Within HSE06, zirconium molybdate (P-31c) is found to have a calculated band-gap energy of 4.49 eV.
Within HSE06, Ga<sub>7</sub>Te<sub>8</sub>Cl<sub>5</sub> (P1) is found to have a calculated band-gap energy of 1.38 eV.
pyrochlore lanthanum dititanate (Fd-3m) was studied in HSE06, where its calculated band-gap energy equals 4.47 eV. Measurements on La2Ti2O7 (monoclinic perovskite, P21) find a band gap of 3.8 eV.
Within HSE06+D3, Li<sub>3</sub>(CO<sub>3</sub>)(OH) (P2<sub>1</sub>/c) is found to have a calculated band-gap energy of 7.37 eV.
Sr<sub>3</sub>Zn<sub>2</sub>As<sub>2</sub>Se<sub>2</sub> (R-3m) was studied in HSE06, where its calculated band-gap energy equals 1.28 eV.
TiSn2O4 (P42/mbc) was studied in HSE06, where its calculated band-gap energy equals 1.95 eV. As measured, it has a band gap of 1.5 eV (powder, surface photovoltage spectroscopy).
Within r2SCAN+rVV10, MoGa<sub>2</sub> (Cmcm) is found to have a calculated band-gap energy of 0.00 eV.
Within r2SCAN+rVV10, AgAlI<sub>4</sub> (P-42c) is found to have a calculated band-gap energy of 3.31 eV.
Within HSE06, RhBO<sub>3</sub> (Pnma) is found to have a calculated band-gap energy of 2.59 eV.
Within HSE06, Cs<sub>7</sub>Zn<sub>12</sub>GaSe<sub>16</sub> (P1) is found to have a calculated band-gap energy of 3.26 eV.
Rb<sub>5</sub>Ba<sub>3</sub>WSb<sub>3</sub>O<sub>16</sub> (P1) was studied in HSE06, where its calculated band-gap energy equals 4.77 eV.
CsSn7Se8S6 (P-3) was studied in r2SCAN+rVV10, where its calculated band-gap energy equals 0.00 eV.
Within HSE06, Mg<sub>11</sub>ZnSe<sub>12</sub> (P3m1) is found to have a calculated band-gap energy of 2.92 eV.
Within HSE06, Sr2AgSF3 (P4/nmm) is found to have a calculated band-gap energy of 2.50 eV.
Mg3Se2S (P-3m1) was studied in DD-r2SCANH with spin-orbit coupling, where its calculated band-gap energy equals 3.44 eV.
Within HSE06, In<sub>2</sub>Se<sub>2</sub>S (I4<sub>1</sub>md) is found to have a calculated band-gap energy of 2.35 eV.